- Cs2AgAuS2 [Pmma]: PET-MAD-S 1.6 (machine-learned potential) E − E(P-6m2 order, 0% unlike pairs) 2.264 meV/atom
- Cu3Se2 [R32], +2.4% biaxial strain in the (0001) plane: GGA-PBEsol volume 16.5 Å3/atom [measured: unstrained Cu3Se2 (P-421m): volume = 17.56 Å³/atom (diffraction)]
- C12H9NOS2 [P21/c], at 2 GPa: HSE06+D3(BJ) theoretical band gap E_g 3.30 eV
- Ti2W5 [C2/m], -1.6% uniaxial strain along [010]: EAM (force field) volume 16.2 Å3/atom
- orthorhombic AgInS2: MS2 theoretical direct gap E_g,dir 0.789 eV [measured: band gap = 1.96 eV (orthorhombic, single crystal)]
- WMo5N3 [P3m1]: DFT-LDA (remark: doubtful: it includes the strain energy of another functional's geometry) ΔH_f -0.65 eV atom⁻¹
- CoNi7 [I4/mmm]: r²SCAN magnetization M 0.85 μB per atom
- Au2CdGeSe3Te [Cm]: r²SCAN mean distance d_avg of the 4 nearest atoms from the Au site 2.690 Å
- HgMnSeTe [P-4m2]: PET-OMat-S (machine-learned potential) (remark: not the ground state) c44 17.62 GPa, Poisson's ratio from the Hill-averaged bulk and shear moduli 0.360, v_L (polycrystal) 3.017 km/s, isotropic aggregate V_S 1.410 km/s, elastic Debye temperature θ_D 150.7 K
- PbSnS3 [P4/mbm]: HSE theoretical direct gap E_g,dir 1.139 eV [measured: PbSnS3 (orthorhombic, Pnma): band gap = 1.05 eV]
- Ag2CdBr2I2 [P1]: GFN1-xTB (tight binding) isotropic aggregate V_S 1.007 km/s, elastic Debye temperature θ_D 102.6 K
- Ag2PdAuSn2 [P4/nmm]: DFT-LDA D(E) averaged from about 0.4 eV below to about 0.4 eV above E_F 0.342 states/eV per atom
- FeIr2Rh [I-4m2]: DFT-LDA D(E) averaged from about 0.2 eV below to about 0.2 eV above E_F 1.147 states/eV per atom, mean Fermi velocity ⟨v_F⟩ 3.883 10⁵ m/s, DOS spin polarization near E_F -6.57 %, maximum local spin moment 1.962 Bohr magnetons, magnetocrystalline anisotropy energy (positive for an easy axis) -1.517 meV/atom, MAE density (easy axis if positive) -18.86 MJ/m³
- 6R-TaSe2, at 4.5 GPa: r²SCAN+D3(BJ) lattice constant a 3.412 Å, lattice constant c 36.05 Å, crystallographic density D_x 9.291 g cm⁻³, average nearest-neighbor distance 2.568 Å, minimum first-shell distance around Se 2.567 Å, longest Se bond length in the first coordination shell 2.574 Å [measured: TaSe2 (2H, P63/mmc) at ambient pressure: density = 8.66 g/cm³; TaSe2 (6R, R3m) at ambient pressure: a = 3.456 Å]
- CdZn5Se4Te2 [P31m], -0.8% biaxial strain in the (0001) plane: r²SCAN electron effective mass 0.12 m₀
- HfGeSi2O8 [Pm]: DFT-LDA (remark: doubtful: it includes the strain energy of another functional's geometry) ΔH_f -2.89 eV atom⁻¹